DFT results

According to HSE06, KAg2PS4 (I-42m) (on the r2SCAN structure) has a computed band gap of 2.3 eV. In experiments on it, the band gap is 2.92 eV (powder, optical absorption edge).
According to r²SCAN+D3, B1 AgF has an enthalpy of formation of -1.1 eV atom⁻¹. Experiment gives it a formation enthalpy of -48.5 kcal/mol, or -1.05 eV/atom (NaCl type, 298 K).
According to revPBE, BaGd2ZnO5 (Pnma) has an ε_∞ of 4.77.
At the G0W0 and the Bethe-Salpeter equation, for the lowest exciton, which may be dark or indirect level, cotunnite (PbCl2) (geometry from r2SCAN plus rVV10 nonlocal correlation) (remark: estimated for the indirect exciton, with the direct one at 5.35 eV) shows a computed optical energy gap of 5.23 eV. Experimentally, it has a band gap of 4.86 eV (orthorhombic, 5 K, from n=1 and n=2 excitons, assumed hydrogenic, exciton series).
At the r²SCANh level, KEuSiS4 (P21) shows an enthalpy of formation of -1.5 eV atom⁻¹.
At the r²SCAN0 level, Gd3Ga5O12 (Ia-3d) shows an enthalpy of formation of -2.8 eV atom⁻¹.
At the CAM-B3LYP level, rock-salt MgO (with r2SCAN cell and atomic positions) shows a computed band gap of 9.9 eV. Experimentally, it has a band gap of 7.7 eV (approximate).
According to PBE0, CuP2 (P21/c) has a computed band gap of 2.2 eV. As measured, it has a band gap of 1.51 eV (optical absorption edge at room temperature).
According to PBE+D3, spinel MnCr2S4 (Fd-3m) (remark: D3 may have made this false) has a computed smallest direct gap of 0.22 eV.
At the r²SCAN+D3 level, BiSeI (Pnma) shows an enthalpy of formation of -0.5 eV atom⁻¹. When BiSeI (Pnma) is measured, the formation enthalpy is -102.4 kJ/mol (powder, 298 K, EMF with an ionic-liquid electrolyte).
According to HSEsol, La4FeSb2S10 (Pbcm) has a computed smallest direct gap of 1.92 eV.
At the HISS level, Ti4O7 (P-1) (on the r2SCAN+U structure) shows a computed band gap of 2.1 eV. Experimentally, Ti4O7 (phase not stated) has an optical gap of 0.25 eV (low-temperature phase, absorption onset near 5 um, optical absorption onset).